DFT results

In experiments on In0.5Ga1.5O3 (alloy, monoclinic beta-Ga2O3 type (dominant), C2/m), the band gap is 4.55 eV (film). Within GLLB-SC, the indium gallium oxide InGa3O6 (R3) (+2.4% uniaxial strain along [0001], other dimensions held) is found to have a theoretical direct gap E_g,dir of 3.630 eV.

Experimentally, Ni3Fe (Cu3Au type, Pm-3m) has a saturation moment per atom of 1.2 μB (0 K, ordered state). Within DFT (PBEsol), intermetallic Ni3Fe (Pmmn) is found to have a net spin moment of 1.12 μ_B/atom.

intermetallic TiWMoAl (F-43m) was studied in DFT (PBE), where its lattice parameter a equals 6.314 Å, its density equals 9.356 g/cm³ and its average nearest-neighbor distance equals 2.734 Å.

germanium-IV was studied in DFT (PBEsol), where its DOS within ~0.2 eV of E_F equals 0.205 states/eV per atom.

GeZr2O6 (C222) was studied in optB88-vdW (remark: doubtful: it includes the strain energy of another functional's geometry), where its formation energy equals -2.81 eV per atom.

full-Heusler Co2ZrGa (Fm-3m) was studied in AM05, where its DOS within ~0.2 eV of E_F equals 0.566 states/eV per atom, its avg. Fermi velocity v_F equals 2.709 10⁵ m/s, its spin polarization ratio near the Fermi energy equals 44.60 % and its largest local magnetic moment (spin contribution) equals 0.534 Bohr magnetons.

the indium aluminum oxide InAlO3 (R3) was studied in DFT (PBEsol), where its volume equals 10.9 Å3/atom.

When SiO2 (P41212) is measured, the Debye temperature is 475 K (cristobalite, low-temperature limit). Within MACE-MPA-0 (machine-learned potential), α-cristobalite SiO2 (P41212) is found to have an elastic-constant Debye temperature T_D of 555.2 K.

selenium (P3_121) (-2.25% biaxial strain in the (0001) plane, other dimensions held) was studied in revPBE+D3(BJ), where its strain energy equals 4.127 meV per atom and its mean in-plane stress (negative in compression) equals -1.725 GPa.

the tantalum niobium carbide Ta2NbC3 (I4/mmm) was studied in DFT (PBE), where its C33 equals 688.5 GPa and its C44 equals 168.7 GPa.

A15 Zr3Sn was studied in SevenNet-0 (machine-learned potential), where its minimum optical phonon frequency ω_min at the Γ point (imaginary modes negative) equals 57.36 cm-1.

the sodium molybdenum selenide NaMo6Se8 (R-3) (at 8 GPa) was studied in DFT (PBEsol), where its DOS within ~0.4 eV of E_F equals 0.507 states/eV per atom.

PtCuAl (Imma) was studied in PET-OMat-S (machine-learned potential), where its minimum optical phonon frequency ω_min at the Γ point (imaginary modes negative) equals -81.51 cm-1.

the scandium indium nitride ScInN2 (I4_1/amd) (at 15 GPa) was studied in DFT (PBEsol), where its lattice parameter a equals 4.475 Å, its unit cell dimension c equals 8.892 Å, its density equals 7.003 g/cm³, its average nearest-neighbor distance equals 2.181 Å, its shortest center-to-vertex distance in the N coordination polyhedron equals 2.162 Å and its distance from nitrogen to the furthest atom in its first coordination sphere equals 2.284 Å.

Within PET-MAD-S 1.6 (machine-learned potential), the lithium carbide LiC (Immm) (-1.5% uniaxial strain along [001]) is found to have a strain energy of 0.771 meV per atom and a σ_uniaxial (tensile > 0) of -1.353 GPa.

Within r2SCAN meta-GGA, SiGe (P-3m1) is found to have a formation energy of 0.02 eV per atom.

Within vdW-DF-C09, intermetallic Fe2RhCo (P4/mmm) is found to have a net spin moment of 2.13 μ_B/atom.

the beryllium bismuth iodide Be2BiI (P3m1) was studied in DFT-LDA, where its minimum optical phonon frequency ω_min at the Γ point (imaginary modes negative) equals 37.27 cm-1.

the platinum silicide Pt6Si5 (P2_1/m) (-2% uniaxial strain along [010]) was studied in r2SCAN meta-GGA, where its distance from platinum to the furthest atom in its first coordination sphere equals 3.017 Å and its mean transverse strain ε_trans equals 0.680 %.

MoReTe4 (P-6m2) was studied in SCAN (remark: doubtful: it includes the strain energy of another functional's geometry), where its formation energy equals -0.02 eV per atom.

Ni3IrGe2Si2 (I4mm) (-1% uniaxial strain along [110]) was studied in CHGNet 0.3.0 (machine-learned potential), where its strain energy equals -0.037 meV per atom and its σ_uniaxial (tensile > 0) equals 0.129 GPa.

the tantalum tungsten molybdenum carbide Ta2WMo3C6 (Cm) (+4.5% uniaxial strain along [001]) was studied in DFT-LDA, where its DOS within ~0.4 eV of E_F equals 0.454 states/eV per atom.

the tungsten molybdenum nitride W3Mo2N5 (P-6m2) (+1.6% uniaxial strain along [11-20]) was studied in DFT (PBEsol), where its unit cell dimension c equals 14.26 Å, its density equals 13.35 g/cm³, its average nearest-neighbor distance equals 2.160 Å, its shortest center-to-vertex distance in the N coordination polyhedron equals 2.144 Å, its distance from nitrogen to the furthest atom in its first coordination sphere equals 2.221 Å and its mean transverse strain ε_trans equals -0.377 %.

Nb3MoS7Se (P3m1) (+1.5% biaxial strain in the (0001) plane) was studied in PBE+D3(BJ), where its lattice parameter a equals 3.330 Å, its unit cell dimension c equals 23.84 Å, its density equals 4.917 g/cm³, its average nearest-neighbor distance equals 2.470 Å, its shortest center-to-vertex distance in the Se coordination polyhedron equals 2.552 Å and its distance from selenium to the furthest atom in its first coordination sphere equals 2.552 Å.